Calculations on Cs2TiSeS2 (Cmcm) with r2SCAN+rVV10 yield a calculated least direct gap of 1.51 eV.

With hybrid DFT (HSE06), we obtain for BaAcGaS4 (P2_1/m) a calculated least direct gap of 2.92 eV, a calculated band gap with spin-orbit coupling of 2.69 eV and a calculated least direct gap with spin-orbit coupling of 2.92 eV.

With GW (G₀W₀@r2SCAN), we obtain for MnZr(BO3)2 (R-3) a calculated least direct gap of 5.37 eV, a calculated band gap with spin-orbit coupling of 5.36 eV, a quasiparticle weight at valence top of 0.75 and a quasiparticle weight at conduction bottom of 0.79.

Calculations on K(H2)(SH) (Pmc2_1) with hybrid DFT (HSE06) yield a calculated least direct gap of 4.94 eV and a calculated band gap with spin-orbit coupling of 4.70 eV.

With hybrid DFT (HSE06), we obtain for caesium oxalate (P2_1/c) a calculated least direct gap of 5.94 eV and a calculated band gap with spin-orbit coupling of 5.91 eV.

With hybrid DFT (HSE06), we obtain for HgCdSe2 (P3m1) a calculated least direct gap of 0.58 eV, a calculated band gap with spin-orbit coupling of 0.46 eV and a calculated least direct gap with spin-orbit coupling of 0.46 eV.

Calculations on Ag2MgSnSe4 (I-42m) with hybrid DFT (HSE06) yield a calculated least direct gap of 1.02 eV, a calculated band gap with spin-orbit coupling of 0.94 eV and a calculated least direct gap with spin-orbit coupling of 0.94 eV.

Calculations on InCr(BF4)F2 (P1) with hybrid DFT (HSE06) yield a calculated least direct gap of 3.81 eV.

Experiment gives Y3In2Ga3O12 (Ia-3d) a band gap of 4.96 eV (powder, Cr3+-doped phosphor host). With hybrid DFT (HSE06), we obtain for Y3In2Ga3O12 (Ia-3d) a calculated least direct gap of 4.56 eV and a calculated band gap with spin-orbit coupling of 4.56 eV.

With hybrid DFT (HSE06), we obtain for Cs2TeF6 (P-3m1) a calculated least direct gap of 5.21 eV, a calculated band gap with spin-orbit coupling of 4.94 eV and a calculated least direct gap with spin-orbit coupling of 5.03 eV.

With hybrid DFT (HSE06), we obtain for MgZn2TeO6 (C2/c) a calculated least direct gap of 3.91 eV, a calculated band gap with spin-orbit coupling of 3.85 eV and a calculated least direct gap with spin-orbit coupling of 3.91 eV.

Calculations on FrAlPo2 (C2/c) with hybrid DFT (HSE06) yield a calculated least direct gap of 2.22 eV, a calculated band gap with spin-orbit coupling of 1.64 eV and a calculated least direct gap with spin-orbit coupling of 1.64 eV.

With hybrid DFT (HSE06), we obtain for ZnRh5S8 (F-43m) a calculated least direct gap of 1.25 eV.

With hybrid DFT (HSE06), we obtain for La2AgInSe5 (Cmc2_1) a calculated least direct gap of 1.66 eV and a calculated band gap with spin-orbit coupling of 1.58 eV.

Calculations on Cs3Ca2CuCl9 (C2/m) with hybrid DFT (HSE06) yield a calculated least direct gap of 2.63 eV.

Calculations on K2Cu3CoF12 (P-1) with r2SCAN+U yield a calculated least direct gap of 1.01 eV.

Calculations on K6BaBr8 (Fm-3m) with hybrid DFT (HSE06) yield a calculated least direct gap of 5.76 eV, a calculated band gap with spin-orbit coupling of 5.58 eV and a calculated least direct gap with spin-orbit coupling of 5.58 eV.

Calculations on vanadium diselenide (P-6m2) with r2SCAN+rVV10 yield a calculated least direct gap of 0.54 eV.

Calculations on MgFeV(P2O7)2 (P1) with hybrid DFT (HSE06) yield a calculated least direct gap of 2.91 eV.

Calculations on iron(II) tungstate (Cmmm) with r2SCAN+U yield a calculated least direct gap of 1.23 eV and a calculated band gap with spin-orbit coupling of 0.97 eV.

Calculations on Rb2HgZn2Se4 (C2/m) with hybrid DFT (HSE06) yield a calculated least direct gap of 1.54 eV, a calculated band gap with spin-orbit coupling of 1.53 eV and a calculated least direct gap with spin-orbit coupling of 1.53 eV.

With hybrid DFT (HSE06), we obtain for Cs(HF)(H2PO4) (Pbca) a calculated least direct gap of 7.49 eV and a calculated band gap with spin-orbit coupling of 7.48 eV.

With hybrid DFT (HSE06), we obtain for CaMgB6O8(OH)6·3H2O (P2/c) a calculated least direct gap of 7.38 eV and a calculated band gap with spin-orbit coupling of 7.35 eV.

Calculations on Ag2FeScO4 (P-3m1) with r2SCAN+U yield a calculated least direct gap of 1.92 eV.

With hybrid DFT (HSE06), we obtain for Na2U2SiO8F2 (I4_1/amd) a calculated least direct gap of 4.23 eV, a calculated band gap with spin-orbit coupling of 3.87 eV and a calculated least direct gap with spin-orbit coupling of 3.87 eV.

In experiments on SrHfO3 (Pnma), the band gap is 6.1 eV (film, spectroscopic ellipsometry). In experiments on SrHfO3 (cubic perovskite, Pm-3m), the band gap is 6.1 eV. With hybrid DFT (HSE06), we obtain for strontium hafnate (R-3c) a calculated least direct gap of 5.79 eV, a calculated band gap with spin-orbit coupling of 5.70 eV and a calculated least direct gap with spin-orbit coupling of 5.70 eV.

Calculations on Ba3La2Cr2Ti3O15 (Cmmm) with r2SCAN+U yield a calculated least direct gap of 1.80 eV.

Calculations on GdSiO3(OH) (P2_1/c) with hybrid DFT (HSE06) yield a calculated least direct gap of 6.83 eV.

Calculations on WMo3Te4Se4 (P3m1) with hybrid DFT (HSE06) yield a calculated least direct gap of 0.76 eV, a calculated band gap with spin-orbit coupling of 0.62 eV and a calculated least direct gap with spin-orbit coupling of 0.62 eV.

Calculations on double perovskite He2CaZrF6 with hybrid DFT (HSE06) yield a calculated least direct gap of 9.25 eV and a calculated band gap with spin-orbit coupling of 9.21 eV.

With hybrid DFT (HSE06), we obtain for MgCdPu2O8 (Cmmm) a calculated least direct gap of 2.44 eV.

Calculations on BaVN3 (P21/m) with hybrid DFT (HSE06) yield a calculated least direct gap of 0.50 eV, a calculated band gap with spin-orbit coupling of 0.38 eV and a calculated least direct gap with spin-orbit coupling of 0.50 eV.